Computed values

* sodium platinum telluride Na2PtTe2 (Immm): r2SCAN, of the electrons alone, at long wavelengths birefringence 1.318, refractive index 2.805
* lead cadmium iodide Pb3CdI8 (R-3m): r2SCAN, of the electrons alone birefringence 0.271, refractive index 2.343
* NaLiF2 (P-4m2): r2SCAN, of the electrons alone, at long wavelengths birefringence 0.000, refractive index 1.323
* mercury molybdenum oxide HgMoO4 (C2/c): r2SCAN, of the electrons alone birefringence 0.336, refractive index 2.242
* ordered Ga0.5Al0.5Sb (P-4m2): HSE06, of the electrons alone, at long wavelengths birefringence 0.001, refractive index 3.440
* TlInS2-II: r2SCAN, of the electrons alone, at long wavelengths birefringence 0.391, refractive index 2.980; vs measured: TlInS2 (C2/c): refractive index = 2.56 (in the basal plane, 300 K, Wemple-DiDomenico fit to the index from reflection and transmission)
* Ho4O5Cl2 (R-3m): r2SCAN, of the electrons alone, at long wavelengths birefringence 0.094, refractive index 1.912
* RbScTe2 (R-3m): r2SCAN, of the electrons alone, at long wavelengths birefringence 0.549, refractive index 2.640
* cesium cadmium gold selenide CsCdAuSe2 (Cmme): r2SCAN, of the electrons alone, at long wavelengths birefringence 0.237, refractive index 2.309
* rutile (TiO2): r2SCAN, of the electrons alone, at long wavelengths birefringence 0.220, refractive index 2.650; vs measured: size of the birefringence = 0.287 (rutile, visible), refractive index = 2.616 (rutile, at 589 nm, lower of two principal indices)
* rubidium tantalum oxide Rb3TaO4 (P-1): r2SCAN, of the electrons alone, at long wavelengths birefringence 0.012, refractive index 1.618
* PbICl (Pnma): r2SCAN, of the electrons alone birefringence 0.122, refractive index 2.574
* LiAu2PS4 (I222): r2SCAN, of the electrons alone birefringence 0.361, refractive index 2.320
* K3Ba3SbP2 (P-62m): r2SCAN, of the electrons alone, at long wavelengths birefringence 0.028, refractive index 2.691
* K4HgSb2 (R-3m): r2SCAN, of the electrons alone, at long wavelengths birefringence 0.555, refractive index 2.220
* ordered KNaSe1.5S1.5 (P1): r2SCAN, of the electrons alone, at long wavelengths birefringence 0.840, refractive index 2.333
* Cs2MoO2S2 (C2/c): r2SCAN, of the electrons alone, at long wavelengths birefringence 0.196, refractive index 1.837
* Hg2Ge2O5 (C2/m): HSE06, of the electrons alone, at long wavelengths birefringence 0.354, refractive index 1.987
* Ba3AsN (P63/m): r2SCAN, of the electrons alone birefringence 0.100, refractive index 2.957
* cesium lutetium cadmium telluride CsLuCdTe3 (Cmcm): r2SCAN, of the electrons alone, at long wavelengths birefringence 0.425, refractive index 2.468
* K2NaBP2 (Ibam): r2SCAN, of the electrons alone, at long wavelengths birefringence 0.333
* magnesium aluminum telluride MgAl2Te4 (I-42m): r2SCAN, of the electrons alone, at long wavelengths birefringence 0.073, refractive index 2.527
* potassium nickel telluride K2NiTe2 (Immm): r2SCAN, of the electrons alone, at long wavelengths birefringence 1.212, refractive index 2.601
* Ag(NH3)Br (P21/m): r2SCAN, of the electrons alone birefringence 0.077, refractive index 1.884
* KAsS2 (C2/c): r2SCAN, of the electrons alone, at long wavelengths birefringence 1.052, refractive index 2.275
* rubidium thallium chloride Rb3TlCl4 (P4/mmm): r2SCAN, of the electrons alone, at long wavelengths birefringence 0.020, refractive index 1.755
* Ge2P2S6 (P21/c): r2SCAN, of the electrons alone, at long wavelengths birefringence 0.416, refractive index 2.554
* BaC4O4 (C2/m): r2SCAN, of the electrons alone birefringence 0.412, refractive index 1.772
* LiV2O6H (P2/c): r2SCAN, of the electrons alone, at long wavelengths birefringence 0.354, refractive index 2.248
* LiBTe2 (I-42d): r2SCAN, of the electrons alone, at long wavelengths birefringence 0.014, refractive index 2.690
* rubidium calcium fluoride RbCaF3 (I4/mcm): HSE06, of the electrons alone, at long wavelengths birefringence 0.003, refractive index 1.419
* NaBiZn2Te4 (P-3m1): r2SCAN, of the electrons alone, at long wavelengths birefringence 0.585, refractive index 3.174